WTaSi in Ima2 by DFT-PBEsol -> ΔHf -0.39 eV atom⁻¹
bcc V, +0.5% uniaxial strain along [001] by PET-OMat-S (machine-learned potential) -> atomic volume 13.5 Å^3/atom; vs measured: unstrained V (Im-3m): volume = 13.83 Å³/atom (diffraction)